DFT results

Task: estimate the PBEsol result for the cubic Al2FeIr(110) surface in Fm-3m (8.3 Å thick).
Answer: magnetic moment 0.31 μB per atom

Q: What does r2SCAN give for trigonal Cd2Hg3PbS3Se3 in P31m?
A: The theoretical energy band gap is 0.66 eV.

Q: What does LDA give for a freestanding sheet of rhombohedral BiSSe2Y in R3m (thickness 1 layer) (remark: doubtful)?
A: The electron affinity (EA) is 4.29 eV.

Q: What does LDA give for In in I4/mmm?
A: The cell volume per atom is 24.8 Å3/atom.
When it is measured, the volume is 26.02 Å³/atom (diffraction).

Task: estimate the PBEsol result for the orthorhombic ordered Ta0.5Nb0.5N(100) surface in Imm2 (5.9 Å thick).
Answer: E_surf 3.27 J m-2

Q: What does BLYP give for the θ-Al2O3(100) surface (5.8 Å thick)?
A: The IP is 6.82 eV.

Task: estimate the SevenNet-l3i5+D3(BJ) (machine-learned potential) result for rhombohedral Br3Cs2I3S in R3m.
Answer: bulk modulus B0 11 GPa

Task: estimate the vdW-DF result for the beta-N4Si3(0001) surface in P63/m (4.4 Å thick).
Answer: theoretical smallest direct gap 1.287 eV
As measured, bulk N4Si3 (c (cubic), Fd-3m) has a band gap of 4.8 eV.

Task: estimate the LDA result for rhombohedral AlSb2Sc in R3m (remark: doubtful: it includes the strain energy of another functional's geometry).
Answer: ΔEf -0.21 eV/atom

Q: What does Stillinger-Weber (force field) give for tetragonal ordered Zn0.5Cd0.5Se in P-4m2 (remark: doubtful: it includes the strain energy of another functional's geometry)?
A: The ΔE_mix vs. P4/nmm ZnSe and P4/nmm CdSe is 483.0 meV atom⁻¹.

Task: estimate the SevenNet-l3i5 (machine-learned potential) result for WZ AlAs.
Answer: cell volume per atom 23.5 Å3/atom
In experiments on AlAs (F-43m), the volume is 22.67 Å³/atom (diffraction).

Task: estimate the PW91 result for rhombohedral GeSSnTe in R3m.
Answer: theoretical largest eigenvalue gap in the neighborhood of the Fermi level 0.521 eV and theoretical occupied-unoccupied gap 0.521 eV

Q: What does LDA give for a freestanding sheet of monoclinic Se4SnZr in P2/m (2L)?
A: The work function is 5.99 eV.

Q: What does PBE give for neutral Li in an interstitial position in cubic ordered Al0.25Ga0.75Sb in P-43m (32-atom simulation cell)?
A: The theoretical occupied-unoccupied gap is 0.000 eV.

Q: What does PBEsol give for the orthorhombic ordered Sn0.5Ge0.5(100) surface in Pmm2 (15.3 Å slab, dangling bonds saturated with H)?
A: The work function is 4.27 eV.

Q: What does PBE give for the chalcopyrite MgP2Si(110) surface in I-42d (16.2 Å thick)?
A: The IP is 5.44 eV.